{"compound": "PbTiO2S", "space_group": "P4/mmm", "system": "at 5 GPa", "method": "PET-OMat-S (machine-learned potential)", "average volume per atom [A^3/atom]": 15.1}
{"compound": "Nb2SSe2Te", "space_group": "P3m1, #156", "system": "-0.5% biaxial strain in the (0001) plane", "method": "optB88-vdW", "average volume per atom [A^3/atom]": 23.4}
{"compound": "SnVS4", "space_group": "Cmmm, #65", "method": "GGA-PBE", "average volume per atom [A^3/atom]": 21.5}
{"compound": "Ta2Nb2CN3", "space_group": "Cm", "system": "+3% uniaxial strain along [100]", "method": "GGA-PBE", "average volume per atom [A^3/atom]": 11.1}
{"compound": "CuAgMg", "space_group": "Imma, #74", "method": "EAM (force field)", "average volume per atom [A^3/atom]": 17.5}
{"compound": "V3C2", "space_group": "Pnma, #62", "method": "MACE-MPA-0 (machine-learned potential)", "average volume per atom [A^3/atom]": 9.7}
{"compound": "Ta2Se8I", "space_group": "I422, #97", "method": "GGA-PBE", "average volume per atom [A^3/atom]": 28.3}
{"compound": "AlBN2", "space_group": "P3m1", "method": "r²SCAN", "average volume per atom [A^3/atom]": 8.2}
{"compound": "B2 AlCo", "space_group": "Pm-3m, #221", "method": "r2SCAN+rVV10", "average volume per atom [A^3/atom]": 11.2}
{"compound": "NiCo2Si6", "space_group": "P-3m1, #164", "system": "-1% biaxial strain in the (0001) plane", "method": "GGA-PBEsol", "average volume per atom [A^3/atom]": 12.4}
{"compound": "NiAs-type TiTe", "method": "r²SCAN", "average volume per atom [A^3/atom]": 21.3, "expt.": "volume = 20.34 Å³/atom (diffraction)"}
{"compound": "GeSi3O8", "space_group": "R3m", "method": "GGA-PBEsol", "average volume per atom [A^3/atom]": 18.0}
{"compound": "alpha-Sn", "method": "LDA", "average volume per atom [A^3/atom]": 34.3, "expt.": "volume = 34.19 Å³/atom (diffraction)"}
{"compound": "TiAl2SrO6", "space_group": "R32, #155", "system": "at 12 GPa", "method": "CHGNet 0.3.0 (machine-learned potential)", "average volume per atom [A^3/atom]": 9.7}
{"compound": "VTaO5", "space_group": "Pm, #6", "system": "at 3 GPa", "method": "GGA-PBEsol", "average volume per atom [A^3/atom]": 11.9, "expt.": "VTaO5 (Pnma) at ambient pressure: volume = 16.19 Å³/atom (diffraction)"}
{"compound": "Al7GaP8", "space_group": "R3m, #160", "method": "PBE+D3", "average volume per atom [A^3/atom]": 20.8}